Computed values

scandium thallium molybdenum oxide (ScTlMo2O8) (space group P-3m1), +1.2% uniaxial strain along [0001]
functional: LDA
remark: doubtful
average electron effective mass: 1.29 m_0

cubic perovskite BaZrO3, -2.4% uniaxial strain along [001]
functional: PBEsol
E(ε) − E(0): 8.533 meV/atom
uniaxial stress σ (positive in tension): -7.802 GPa

C15 ZrMo2, +1.6% biaxial strain in the (001) plane
functional: PET-OMat-S (machine-learned potential)
mean atomic volume: 18.6 Å³ per atom
expt.: unstrained ZrMo2 (Fd-3m): volume 18.36 Å³/atom (diffraction)

rock salt RbCl (space group Fm-3m)
functional: PBE+D4
computed bandgap: 4.89 eV
expt.: band gap 8.3 eV

Au-Pd-In compound AuPdIn (space group P63/mmc)
functional: SevenNet-0 (machine-learned potential)
elastic stiffness constant C11: 116.5 GPa
elastic stiffness constant C12: 123.8 GPa
elastic stiffness constant C13: 88.90 GPa
elastic stiffness constant C33: 173.6 GPa
elastic stiffness constant C44: 0.11 GPa

2H-WSe2 (space group P63/mmc), at 3 GPa
functional: optB88-vdW
mean atomic volume: 20.4 Å³ per atom
expt.: WSe2 (P63/mmc) at ambient pressure: volume 20.26 Å³/atom (diffraction)

CuIn (space group R-3m)
functional: PBEsol
theoretical density: 8.521 g cm⁻³
nearest-neighbor distance averaged over all atoms: 2.754 Å
lattice parameter a: 3.094 Å
c lattice constant: 12.58 Å
shortest distance between copper and a neighbouring atom: 2.754 Å

ordered W0.5Mo0.5Co3 (space group P-6m2), +1% biaxial strain in the (0001) plane
functional: PBEsol
electronic density of states near the Fermi level (within about 0.2 eV): 0.762 states/eV per atom
near-EF spin polarization: -8.10 %
largest local magnetic moment (spin contribution): 0.330 μ_B
E(ε) − E(0): 3.902 meV/atom
average of the two in-plane principal stresses (tension taken as positive): 5.881 GPa

BiSb3Se4Te2, atomically thin sheet, +1.6% biaxial strain in its plane
functional: PBE
computed minimum direct energy gap: 1.032 eV

Mo (space group Im-3m)
functional: LDA
elastic stiffness constant C44: 108.7 GPa
expt.: C44 110 GPa (single crystal, 293 K, ultrasonic)

ordered Ge0.5Si2.5N4 (space group Pm), -3% biaxial strain in the (001) plane
functional: LDA
computed bandgap: 4.02 eV

AlNbAs2Cl2 (space group P2/m), at 8 GPa
functional: r²SCAN+D3(BJ)
remark: doubtful: the k-mesh, or the interpolation on it, may be too coarse
electronic density of states near the Fermi level (within about 0.2 eV): 0.431 states/eV per atom

In3AlP4 (space group R3m), -1% biaxial strain in the (0001) plane
functional: PBEsol
frequency of the lowest Γ-point optical mode (negative values denote imaginary frequencies): 43.22 cm-1

molybdenum phosphide (Mo3P) (space group I-42m), +0.5% biaxial strain in the (001) plane
functional: PET-OMAD-S (machine-learned potential)
E(ε) − E(0): 0.847 meV/atom
average of the two in-plane principal stresses (tension taken as positive): 1.894 GPa

Ta3W2Ru5 (space group P2/m), at 16 GPa
functional: PBE
mean atomic volume: 14.8 Å³ per atom

magnesium lead oxide (MgPbO2) (space group P4mm), at 3 GPa
functional: PBEsol
lattice parameter a: 3.962 Å
c lattice constant: 3.898 Å
theoretical density: 7.153 g cm⁻³
nearest-neighbor distance averaged over all atoms: 2.087 Å
mean distance d_avg of the 4 nearest atoms from the Mg site: 2.005 Å

platinum palladium selenide (PtPdSe4) (space group P21/c), +1% biaxial strain in the (001) plane
functional: LDA (VWN)
remark: doubtful: the gap is so narrow that the bands may be crossed or inverted
computed minimum direct energy gap: 0.541 eV

ordered MgSn0.5Si0.5O3 (space group R3), +2.25% biaxial strain in the (10-10) plane
functional: PBE0@PBE
computed bandgap: 5.61 eV

indium aluminum nitride (In2AlN3) (space group P3m1)
functional: PBEsol
theoretical density: 5.993 g cm⁻³
nearest-neighbor distance averaged over all atoms: 2.019 Å
lattice parameter a: 3.378 Å
c lattice constant: 8.375 Å
mean distance d_avg of the 4 nearest atoms from the N site: 2.080 Å

ruthenium molybdenum silicide (RuMo3Si8) (space group Cmmm)
functional: PBE+rVV10L
remark: doubtful: it includes the strain energy of another functional's geometry
ΔEf: -0.19 eV/atom

hexagonal WSi2 (space group P6222)
functional: SevenNet-0 (machine-learned potential)
ΔEf: -0.38 eV/atom
expt.: WSi2 (I4/mmm): formation enthalpy -91.8 kJ/mol

strontium titanium tin oxide (Sr2TiSnO6) (space group Fm-3m)
functional: RPBE
remark: doubtful: it includes the strain energy of another functional's geometry
ΔEf: -2.50 eV/atom

hexagonal La2O2S
functional: PBEsol
theoretical density: 5.915 g cm⁻³
nearest-neighbor distance averaged over all atoms: 2.520 Å
lattice parameter a: 4.016 Å
c lattice constant: 6.871 Å
mean distance d_avg of the 4 nearest atoms from the La site: 2.402 Å
expt.: density 5.77 g/cm³, a = 4.045 Å (hexagonal)

ordered K0.5Li0.5S (space group P63/mmc)
functional: LDA
orientationally averaged effective hole mass (harmonic average): 0.955 m_0